Calculated properties

Within r2SCAN, B2 MnPd (remark: not the ground state) is found to have a density of states within about 0.2 eV of the Fermi energy of 0.475 states/eV per atom, an average electron speed at the Fermi level of 7.037 10⁵ m/s, a spin polarization ratio near the Fermi energy of -35.67 % and a largest atomic spin magnetic moment of 4.152 μB. Measurements on MnPd (P4/mmm) find an ordered moment of 4.4 μB (for Mn, neutron diffraction).
Within PBEsol, PdPtSeTe (Pmm2) is found to have a theoretical band-gap energy of 0.0 eV.
Within PBEsol, a two-dimensional structure of Sb2Te2Se (+4% biaxial strain in its plane) is found to have an E_vac − E_CBM of 4.6 eV.
orthorhombic In2Al2PBi3 (Pmm2) (on the lattice of In2Al2PSb3) was studied in AM05, where its theoretical band-gap energy equals 0.0 eV.
Within PBEsol, tetragonal Fe-Pt-Pd compound Fe2PtPd5 (P4/mmm) is found to have a theoretical band-gap energy of 0.0 eV.
Within r2SCAN, tetragonal CdNiF4 (cadmium nickel fluoride) (P4/mmm) (remark: not the ground state) is found to have a net spin moment of 0.0 μB/atom.
Within SevenNet-l3i5 (machine-learned potential), pyrite-type IrO2 is found to have a B_0 of 291 GPa.
Within HSE06@PBE, Ga3AlO6 (R-3) is found to have a theoretical band-gap energy of 4.7 eV. In the lab, Al0.5Ga1.5O3 (alloy, monoclinic beta, C2/m) shows a band gap of 5.15 eV (film, XPS energy loss onset).
ZrS2 (P-3m1) was studied in CHGNet 0.3.0+D3(BJ) (machine-learned potential) (remark: without LO-TO splitting), where its highest optical phonon frequency at Γ equals 313 cm⁻¹. In experiments on ZrS2 (P-3m1), the highest zone-centre phonon is 335 cm⁻¹ (Raman at room temperature).
Within PET-OMat-S (machine-learned potential), α-MnSe (remark: not the ground state; without LO-TO splitting) is found to have a highest optical phonon frequency at Γ of 141 cm⁻¹.
Ba2SnPbO6 (Fm-3m) (+2% biaxial strain in the (001) plane, other dimensions held) was studied in PBE, where its mean distance to the closest neighbouring atom equals 2.299 angstrom, its shortest Ba nearest-neighbour distance equals 3.046 angstrom and its longest Ba–neighbour distance in the first coordination sphere equals 3.075 angstrom.
monoclinic SnGe3Se4 (Pm) (-0.75% uniaxial strain along [010]) was studied in GW (G0W0@PBE), where its theoretical band-gap energy equals 0.8 eV.
hexagonal ZnS (zinc sulfide) (P6_222) was studied in PBE+D3, where its lowest q = 0 optical phonon frequency ν_opt (minus sign if imaginary) equals 51.51 cm⁻¹.
orthorhombic Ge3Si2C (Imm2) (+3% uniaxial strain along [001], other dimensions held) was studied in LDA, where its density of states within about 0.2 eV of the Fermi energy equals 0.073 states/eV per atom and its stress along the uniaxial loading direction (positive for tension) equals 4.977 GPa.
NiSc2O4 (I4/mmm) was studied in PBEsol, where its net spin moment equals 0.1 μB/atom.
tetragonal Sr2TiNbO6 (strontium titanium niobium oxide) (P4/mmm) was studied in r2SCAN+rVV10, where its density of states within about 0.2 eV of the Fermi energy equals 0.198 states/eV per atom.